Calculated properties

[DFT-PBEsol] rhombohedral Sn2Co3Cr2 [R3m], ε_biax = +1% in the (0001) plane: density of states within about 0.2 eV of the Fermi level = 1.069 states/eV per atom, spin polarisation near the Fermi level = 89.52 %, largest spin moment on one atom = 2.481 μB, energy relative to the unstrained cell = 2.693 meV/atom, mean in-plane stress, positive in tension = 3.128 GPa
[DFT-HSE06] monoclinic Ni5Pd4CoFe [Cm], ε_biax = +1.5% in the (001) plane: density of states within about 0.4 eV of the Fermi level = 0.312 states/eV per atom, spin polarisation near the Fermi level = -32.59 %, largest spin moment on one atom = 3.554 μB
[DSH] tetragonal Y2La2O4I3Br [I4mm], in the unit cell of La2Bi2O4I3Br: calculated band gap = 5.51 eV
[rev-vdW-DF2] NbMoS4 [R3m], at 3 GPa (remark: doubtful: the average over energy may be far from the value at the Fermi level itself, and can even change the other way): density of states within about 0.2 eV of the Fermi level = 0.429 states/eV per atom
[DFT-r2SCAN] orthorhombic NaAsF4 [Pmn21]: mean electron mass = 1.16 m_e
[DFT-PBEsol] tetragonal GaCoSm [P4/nmm]: calculated band gap = 0.00 eV
[DFT-PBEsol] cubic Cr3Ge [Fm-3m], ε_biax = -0.5% in the (111) plane: lattice constant a = 5.743 Å, density = 8.017 g/cm³, mean distance to the nearest neighbour = 2.482 Å, shortest distance from Ge to its first shell of neighbours = 2.483 Å, longest distance from Ge to its first shell of neighbours = 2.498 Å, strain normal to the (111) plane = 0.352 %; vs measured: unstrained Cr3Ge (cubic, Pm-3n): density 7.68 g/cm³
[DFT-PBEsol] tetragonal Ni4Te3SO4 [I4mm], nonmagnetic calculation: density of states within about 0.4 eV of the Fermi level = 0.726 states/eV per atom, energy relative to the ferromagnetic start = 18.13 meV per Ni atom
[PET-MAD-S 1.6+D3(BJ) (machine-learned potential)] orthorhombic Au2RbCsSSe [Amm2]: volume = 35.4 Å³/atom
[EAM (force field)] trigonal Al3PtNi2 [P3m1], ε_biax = -0.5% in the (10-10) plane: energy relative to the unstrained cell = 0.371 meV/atom, mean in-plane stress, positive in tension = -0.837 GPa
[HSEsol] tetragonal Ag3Ni4W [I4/mmm]: density of states within about 0.2 eV of the Fermi level = 0.381 states/eV per atom
[v2-sregTM] tetragonal CrSrO2 [P4/mmm], in the unit cell of SrCuO2: net moment = 0.75 μB/atom
[DFT-PBEsol] cubic InCuAu2 [Fm-3m]: lowest optical phonon at the zone centre (negative if imaginary) = 84.18 cm⁻¹
[r²SCAN+D3(BJ)] monoclinic SnHf2Te6 [C2/m], in the unit cell of Hf2VTe6: bulk modulus = 36 GPa
[DFT-HSE06] trigonal GaIn5Sb5As [P3m1] (remark: doubtful: it includes the strain energy of another functional's geometry): energy of formation = -0.23 eV/atom
[DFT-PBEsol] monoclinic Zn4Ru2Sc3 [C2/m]: density of states within about 0.2 eV of the Fermi level = 0.502 states/eV per atom, shear modulus (Hill average) = 32.18 GPa, Young's modulus (Hill average) = 87.74 GPa, Poisson's ratio (Hill average) = 0.363, longitudinal speed of sound in a polycrystal = 4.696 km/s, transverse speed of sound in a polycrystal = 2.177 km/s
[MACE-MPA-0 (machine-learned potential)] Ni6CuCo [P4/mmm]: volume = 11.0 Å³/atom
[rMGGAC] 1T-VSe2 [P-3m1], 1.5 GPa: density of states within about 0.2 eV of the Fermi level = 0.515 states/eV per atom, mean Fermi velocity = 1.290 10⁵ m/s, spin polarisation near the Fermi level = 87.86 %, largest spin moment on one atom = 1.332 μB
[DFT-HSE06] rhombohedral Mn2Ag2NiO6 [R3]: calculated band gap = 2.84 eV
[DFT-r2SCAN] tetragonal ScYTe [P4/nmm]: volume = 25.1 Å³/atom
[vdW-DF-C09] Pb4Ge7C5 [Pm]: density of states within about 0.4 eV of the Fermi level = 0.282 states/eV per atom
[DFT (LDA)] orthorhombic NiCoZr [Cmcm]: density of states within about 0.2 eV of the Fermi level = 0.891 states/eV per atom
[DFT-r2SCAN] TiPt8 [I4/mmm], -2% uniaxial strain along [110]: volume = 15.1 Å³/atom; vs measured: unstrained TiPt8 (I4/mmm): volume 14.96 Å³/atom (diffraction)
[r²SCAN+rVV10] Nb3Ru2Mo3 [Immm]: calculated band gap = 0.00 eV
[rev-vdW-DF2] trigonal Ga7InSe5S3 [P3m1], (0001) biaxial strain, ε∥ = -4.5%, ε⊥ = 0: mean electron mass = 0.55 m_e
[DFT (LDA)] trigonal PbCa2Cl6 [P-31m], P-31m site ordering, fraction of unlike pairs = 33% (remark: doubtful: it includes the strain energy of another functional's geometry): energy relative to the P-31m order with 67% unlike pairs = 4.179 meV/atom
[SevenNet-l3i5 (machine-learned potential)] monoclinic In4AgCo2Ti4 [P2/m]: energy of formation = -0.31 eV/atom
[PBEsol+DMFT] orthorhombic TaSn2MnO8 [Immm]: largest lasting moment of a d shell in the paramagnet = 3.892 μB, largest instantaneous moment of a d shell = 3.967 μB
[TM] SrZrSb [I4/mmm]: density of states within about 0.2 eV of the Fermi level = 0.974 states/eV per atom
[DFT-PBEsol] hexagonal PdCeSi [P63/mmc]: shear modulus (Hill average) = 39.86 GPa, Young's modulus (Hill average) = 106.7 GPa, elastic constant C11 = 204.3 GPa, elastic constant C12 = 117.1 GPa, elastic constant C13 = 80.61 GPa, elastic constant C33 = 107.8 GPa
[BLYP] tetragonal perovskite ZrSrO3: energy of formation = -3.56 eV/atom; vs measured: ZrSrO3 (orthorhombic perovskite, Pnma): formation enthalpy -1768 kJ/mol (powder, 298.15 K, emf third-law analysis combined with binary oxide data)
[DFT-PBEsol] cubic Sn2Ir [Fm-3m], ε_biax = +1.6% in the (001) plane: density of states within about 0.2 eV of the Fermi level = 0.442 states/eV per atom, mean Fermi velocity = 7.356 10⁵ m/s, energy relative to the unstrained cell = 4.985 meV/atom, mean in-plane stress, positive in tension = 2.704 GPa